First-principles data

PtAuAg2 in R-3m, +2.4% uniaxial strain along [0001], other dimensions held; PET-MAD-S 1.6 (machine-learned potential); energy relative to the unstrained structure: 5.370 meV atom⁻¹; uniaxial stress σ (positive in tension): 4.160 GPa
AlNi7 in No. 10; DFT-r2SCAN; net magnetic moment μ: 0.49 μB per atom
AgZn2GaS2Se2 in Cm; DFT-PBEsol; electron band mass: 0.13 m_e
Cu2ZnGeS4 in Aem2; M08-HX; calculated VBM–CBM gap: 4.75 eV; vs observed: Cu2ZnGeS4 (wurtz-stannite, Pmn21): band gap = 2.25 eV (direct)
CdSiAs2 in No. 40; MACE-MPA-0 (machine-learned potential); compression modulus: 53 GPa
V3FeCo4 in I4/mmm, at 5 GPa; DFT-r2SCAN (remark: doubtful); DOS within ~0.4 eV of EF: 0.911 states/eV per atom; largest local magnetic moment (spin contribution): 2.320 μ_B
VZrS2Se2 in C2/m; r2SCAN+D3(BJ); cell volume per atom: 21.9 Å³ per atom
Fe7Ni in No. 139; SevenNet-0 (machine-learned potential); compression modulus: 104 GPa
Ag4Sn in No. 12, biaxial ε∥ = +1.2%, (100) plane; GAM (remark: doubtful); DOS within ~0.2 eV of EF: 0.281 states/eV per atom
MgAuP in No. 194; SCAN; cell volume per atom: 17.8 Å³ per atom
Cs2NaP in No. 194; DFT (LDA) (remark: doubtful: it relaxed to a cell whose proportions differ from the given one's by over 8%; without LO-TO splitting); ω_max(Γ): 182 1/cm
Zr3Rh3Al2Ga in No. 38; DFT-PBEsol; volumetric mass density: 7.792 g/cm^3; mean distance to the closest neighbouring atom: 2.638 Å; unit-cell parameter a: 3.362 Å; b-axis length: 12.39 Å; c-axis lattice parameter: 7.223 Å; mean Rh-site bond distance (CN = 9): 2.708 Å
Co4Al3Ge in Pmmm, -3% uniaxial strain along [001]; WC; net magnetic moment μ: 0.00 μB per atom
CaScSb2 in No. 139, biaxial ε∥ = +1.2%, (001) plane; DFT-PBEsol; DOS within ~0.2 eV of EF: 0.751 states/eV per atom; energy relative to the unstrained structure: 1.883 meV atom⁻¹; ⟨σ∥⟩ (tension positive): 1.069 GPa
NaHgS in No. 12; DFT-r2SCAN (remark: without LO-TO splitting); ω_max(Γ): 334 1/cm
Ce2GeCl2 in No. 164, under an applied pressure of 8 GPa; r2SCAN+D3(BJ); cell volume per atom: 23.7 Å³ per atom
CuGa4AlTe8 in No. 111, -1.5% [001] uniaxial strain; Hartree-Fock; median of the energy distribution of optical transitions: 10.14 eV
Ta2Cr in No. 139, +1% [110] uniaxial strain; MACE-MPA-0 (machine-learned potential); energy relative to the unstrained structure: 0.988 meV atom⁻¹; uniaxial stress σ (positive in tension): 1.995 GPa
In2Ga3Al2P7 in No. 160, +0.75% [1-100] uniaxial strain; DFT-r2SCAN (remark: doubtful); electron band mass: 0.38 m_e
ordered InP0.4As0.6 in No. 119, biaxial ε∥ = +0.8%, (110) plane; revPBE0 (remark: doubtful: the k-mesh, or the interpolation on it, may be too coarse); calculated direct gap Eg,dir: 1.232 eV; vs observed: InP0.4As0.6 (alloy, F-43m): band gap = 0.79 eV (film, 77 K, photoluminescence)
Ca3Fe2O5I2 in I4/mmm; mBEEF (remark: doubtful: it includes the strain energy of another functional's geometry); E_form: -2.18 eV per atom
Ru4Ni5 in No. 139; DFT-HSE06; E_form: 0.30 eV per atom
Ca4Zr3O10 in No. 139; mBEEF; cell volume per atom: 14.1 Å³ per atom
TaRu3 in No. 221; DFT-PBEsol; cell volume per atom: 14.3 Å³ per atom